First-principles data

Crystal  Space group  System  Theory  Remark  Result  experiment
Ba2 Sb2 Se5  No. 14  -  GW (G0W0 from r2SCAN)  -  calculated VBM–CBM gap 1.91 eV  -
Na3 S2 Se2 V1  No. 35  -  DD-RSH-CAM  -  calculated VBM–CBM gap 5.20 eV  -
Fe1 Hf2 Mn3  No. 166  +2% axial strain along [0001] at fixed cross-section  vdW-DF-cx  -  net spin moment 0.49 μB/atom  -
Sc2AgF8  C2/m  -  PET-MAD-S 1.6 (machine-learned potential)  without LO-TO splitting  highest optical phonon frequency at Γ 541 cm⁻¹  -
NbCo2Sn  Fm-3m  -  HSE06  -  formation enthalpy -0.28 eV per atom  -
Ir2 La1 Zr2  No. 139  at 3 gigapascals  r2SCAN  -  average volume per atom 22.3 Å³/atom  -
CaF2-type CoSi₂  -  -  vdW-DF  -  average volume per atom 13.5 Å³/atom  volume = 12.87 Å³/atom (diffraction)
Bi1 Te1 V1  No. 31  -  r2SCAN  not the ground state  crystallographic density D_x 8.114 g/cm3; average nearest-neighbor distance 2.766 angstrom; unit cell dimension a 3.732 angstrom; lattice parameter b 6.029 angstrom; cell parameter along the c axis 7.050 angstrom; average V-site bond length (6 nearest neighbors) 2.817 angstrom  -
C3 Si2 Ti1  No. 186  ε_[0001] = +2%, uniaxial  SOGGA11  -  average volume per atom 11.4 Å³/atom  -
H2Cd2O3  P-3m1  -  HSE06+D3(BJ)  -  average volume per atom 10.8 Å³/atom  -
Ir1 Mo4 Nb2 Pt1  No. 6  -  TPSS  -  electronic density of states near the Fermi level (within about 0.2 eV) 1.135 states/eV per atom  -
Al1 Cu1 Ir1 Ru1  No. 216  -  HSEsol  -  calculated VBM–CBM gap 0.00 eV  -
C2 F4 S2  No. 14  -  mBEEF  doubtful: it includes the strain energy of another functional's geometry  formation enthalpy -1.03 eV per atom  -
P2 Pb2 Te5  No. 164  -  r2SCAN+rVV10  -  m_h* (harmonic average over directions) 0.150 m_0  -
Ag2 Hg1 S3 Se1 Sn1  No. 8  +2% axial strain along [010] at fixed cross-section  PBE0-1/3  -  calculated lowest direct band-gap energy E_dir 1.977 eV  -
KYIn2I5Cl  P1  -  LDA  doubtful: it includes the strain energy of another functional's geometry  formation enthalpy -1.35 eV per atom  -